WMoS₄ in P6̄m2, hexagonal was studied in PBE+D3(BJ), where its CBM effective mass equals 0.55 m_0.

La2Sc2GeSi in I4mm was studied in PET-OMAD-S (machine-learned potential), where its atomic volume equals 24.5 Å^3/atom.

Within PBEsol, SiSn in P63mc (at 2 GPa) is found to have a calculated min. direct gap of 0.185 eV.

Within PBEsol, InSbS₂ in P6̄m2, hexagonal (remark: without LO-TO splitting) is found to have a highest phonon wavenumber at q = 0 (without LO–TO splitting) of 278 cm⁻¹.

Sn₂SSe in Pmm2, orthorhombic (+1.5% uniaxial deformation along [001]) was studied in SevenNet-0 (machine-learned potential), where its atomic volume equals 27.1 Å^3/atom.

Within TPSS, Ag4Sn in Ccce is found to have a calculated E_gap of 0.00 eV.

Within HSE06@PBE, BaPbZr2O6 in I-42m is found to have a calculated E_gap of 4.61 eV.

Li₆CdCl₈ in Fm3̄m, cubic was studied in LDA (remark: doubtful: it includes the strain energy of another functional's geometry), where its ΔHf equals -1.84 eV atom⁻¹.

Within PBEsol, Ge₂SbPO in Cm, monoclinic is found to have an atomic volume of 21.8 Å^3/atom.

AuAgAl in R3m, rhombohedral (at the lattice parameters of AuAgIn) was studied in PBEsol, where its density of electronic states g(E) within roughly 0.2 eV on either side of the Fermi level equals 0.315 states/eV per atom.

Within WC, cubic BaTiO3 in Pm-3m (remark: doubtful) is found to have a hole effective mass (harmonic mean over directions) of 1.183 m_0.

Al₃Ta₃As₈ in P6̄, hexagonal was studied in PET-OMat-S (machine-learned potential) (remark: without LO-TO splitting), where its highest phonon wavenumber at q = 0 (without LO–TO splitting) equals 352 cm⁻¹.

MnFe₂PtPd₈ in Pmm2, orthorhombic was studied in LDA, where its magnetization M equals 1.09 μB/atom.

Experimentally, GaSb (F-43m) has a highest zone-centre phonon of 226 cm⁻¹ (by Raman scattering, on a bulk sample). Within PBE+D3(BJ), wurtzite GaSb in P63mc (-3% biaxial strain in the (10-10) plane) (remark: without LO-TO splitting) is found to have a highest phonon wavenumber at q = 0 (without LO–TO splitting) of 239 cm⁻¹.

Within HSE06@PBE, MgZnSi₂N₄ in P2₁, monoclinic (-4.5% uniaxial deformation along [001]) is found to have a calculated E_gap of 5.18 eV.

WVSi₂ in Pmm2, orthorhombic was studied in PBEsol+SOC, where its density of electronic states g(E) within roughly 0.2 eV on either side of the Fermi level equals 0.633 states/eV per atom.

HfSiC₂ in P3m1, trigonal was studied in r2SCAN, where its calculated density equals 7.316 g/cm3, its average nearest-neighbor distance equals 1.972 Å, its unit-cell edge length a equals 3.303 Å, its cell length c equals 22.16 Å and its mean bond length between the Hf site and its 4 nearest neighbours equals 2.122 Å.

Within PBE, HfGeSi₄N₈ in I4̄, tetragonal (+1% uniaxial deformation along [001]) (remark: doubtful) is found to have a hole effective mass (harmonic mean over directions) of 2.319 m_0.

MnZrO₃ in R3̄, rhombohedral (+0.8% uniaxial deformation along [11̄00]) was studied in PBE, where its magnetization M equals 0.00 μB/atom.

CdZnGa₄O₈ in C2/m, monoclinic (+1% (001) biaxial strain) was studied in PBE, where its CBM effective mass equals 0.18 m_0.

Within PBEsol, HgZnSe₂ in R3̄m, rhombohedral (at the lattice parameters of PbZnSe₂) is found to have a density of electronic states g(E) within roughly 0.2 eV on either side of the Fermi level of 0.473 states/eV per atom.

K3NaCrCl6 in R-3m was studied in SCAN (remark: doubtful: it includes the strain energy of another functional's geometry), where its ΔHf equals -1.94 eV atom⁻¹.

PbBi₂ZrO₆ in R3, rhombohedral (R3 ordering, 80% unlike pairs) was studied in SevenNet-0+D3(BJ) (machine-learned potential), where its atomic volume equals 16.1 Å^3/atom.

Measurements on WS2 (P63/mmc) find a Young's modulus of 302.4 GPa (monolayer). Within LDA, WS₂ in P6₃/mmc, hexagonal (at the lattice parameters of WSe₂) is found to have a polycrystalline shear modulus in the Voigt-Reuss-Hill approximation of 27.44 GPa, a Hill Young's modulus EH of 62.18 GPa, an elastic constant C11 of 187.7 GPa, an elastic constant C12 of 42.37 GPa and an elastic constant C13 of -4.36 GPa.